Computed values

CoAuAg2 (space group R3m, rhombohedral) was studied in MACE-MPA-0 (machine-learned potential), where its cell volume per atom equals 16 Å³ per atom. Within DD-RSH-CAM, Y3ScO6 (space group R-3, rhombohedral) is found to have a theoretical VBM–CBM gap of 7.7 eV. Within r2SCAN+D3(BJ), NaLiSc2Te4 (space group I-4) is found to have an electron effective mass m* of 1.59 m0. Within DFT (PBEsol), Ba2SrIn (space group P4/mmm) is found to have a cell volume per atom of 46 Å³ per atom. Mn2CoGe (space group F-43m, cubic) (+1.5% uniaxial strain along [001]) was studied in DFT-LDA, where its electronic DOS in a window of about ±0.2 eV centered on the Fermi energy equals 0.836 states/eV per atom, its ⟨vF⟩ equals 1.298 10⁵ m/s, its spin polarization ratio near the Fermi energy equals 90.16 %, its maximum local spin moment equals 2.400 μB, its strain-induced change in total energy equals 0.663 meV/atom and its uniaxial stress (tension positive) equals 1.424 GPa. Within DFT-LDA, TaRuAl (space group I4mm, tetragonal) is found to have an electronic DOS in a window of about ±0.2 eV centered on the Fermi energy of 0.457 states/eV per atom and a ⟨vF⟩ of 3.175 10⁵ m/s. Within DFT (PBEsol), Nb10CoRh (space group C2/m, monoclinic) (+1.5% biaxial strain in the (100) plane) is found to have an a-axis length of 8.943 angstrom, a length of lattice vector b of 6.573 angstrom, a lattice constant c of 7.217 angstrom, a density ρ of 9.015 g/cm³, a mean distance to the closest neighbouring atom of 2.763 angstrom and a shortest Co nearest-neighbour distance of 2.759 angstrom. Within r2SCAN meta-GGA, LaAlSe2 (space group P21) (on the lattice of LaGaSe2) is found to have a softest optical mode frequency at q = 0 (negative if unstable) of 71.60 1/cm. Within DFT-LDA, Ru is found to have a cell volume per atom of 13 Å³ per atom. Measurements on it find a volume of 13.57 Å³/atom (diffraction). Within r2SCAN+D3(BJ)-ATM, Bi2LuO4F (space group C2/m, monoclinic) (remark: without LO-TO splitting) is found to have a highest phonon wavenumber at q = 0 (without LO–TO splitting) of 542 1/cm. ordered In0.6Ga0.4P (space group Imm2, orthorhombic) was studied in PET-MAD-S 1.6 (machine-learned potential), where its elastic-constant Debye temperature TD equals 334.7 K. ordered Cd0.8Zn0.2S0.2Te0.8 (space group R3m, rhombohedral) (-1% biaxial strain in the (11-20) plane) was studied in r2SCAN meta-GGA, where its softest optical mode frequency at q = 0 (negative if unstable) equals 21.36 1/cm.